Compound & Symmetry & System & experimental value & Method & Remark & Result \\
\hline
ZnSb$_2$O$_6$ & P4$_2$/mnm & on the r2SCAN structure & optical gap = 3.38 eV (the weak onset of a forbidden direct transition, at an unstated temperature, from a Tauc plot, on a single crystal) & G0W0 from PBE & - & theoretical least direct gap 2.90 eV \\
SmPO$_4$ & P2$_1$/c & - & b = 6.888 Å (diffraction, on the paper's own axes) & revPBE+D3 & - & lattice constant a 6.374 Å; lattice constant b 6.914 Å; lattice constant c 8.078 Å; cell angle β 126.18 degrees \\
Ba2InSbSe5 & Cmc21 & - & - & LAK & - & energy of formation -1.35 eV/atom \\
pyrite-type MnTe2 & Pa-3 & - & - & vdW-DF2 & in its own antiferromagnetic order & net moment 0.00 μB/atom \\
Ni$_2$B & I4/mcm & on the r2SCAN structure & - & RPA & - & cohesive energy 4.92 eV per atom \\
cubic double perovskite Ba$_2$ZnWO$_6$ & - & - & - & optB88-vdW & - & energy of formation -2.75 eV/atom \\
CuSe3Br & Pmna & - & - & r2SCAN meta-GGA & - & energy of formation -0.19 eV/atom \\
RbCu2VS4 & Ama2 & - & volume = 22.71 Å³/atom (293 K, diffraction) & DFT (PBE) & - & volume 24.0 Å³/atom \\
K2ReH9 & P-62m & - & a = 9.599, c = 5.549 Å (diffraction) & vdW-DF3-opt2 & - & lattice constant a 9.411 Å; lattice constant c 5.459 Å \\
antifluorite Be$_2$C & - & - & volume = 6.77 Å³/atom (diffraction) & DFT-LDA & - & volume 6.5 Å³/atom \\
Heusler Rh$_2$MnSn & - & - & volume = 15.27 Å³/atom (diffraction) & r2SCAN meta-GGA & - & volume 15.3 Å³/atom \\
FeBr2 & P-3m1 & - & a = 3.78 Å & vdW-DF-cx & - & lattice constant a 3.643 Å; lattice constant c 6.202 Å \\
Cr3Si-type V$_3$Ge & - & - & C44 = 69.8 GPa (at room temperature, by ultrasonic pulses, on a single crystal) & DFT-LDA & - & elastic constant C33 242 GPa; elastic constant C44 60.7 GPa; elastic constant C66 60.7 GPa \\
ZnTa2O6 & P42/mnm & - & ZnTa2O6 (Pbcn): band gap = 4.36 eV & HSE06, corrected for spin-orbit coupling & - & theoretical band gap 4.51 eV \\
beta-NaFeO2-type LiInS$_2$ & - & on the r2SCAN structure & band gap = 3.72 eV (orthorhombic wurtzite-type (beta-NaFeO2 type), single crystal, 80 K, optical absorption edge) & G0W0 from r2SCAN & - & theoretical least direct gap 3.94 eV \\
BaV2O5(SeO3) & Pnma & on the r2SCAN structure & band gap = 2.13 eV (powder, UV-vis diffuse reflectance) & r2SCANh & - & theoretical band gap 2.93 eV \\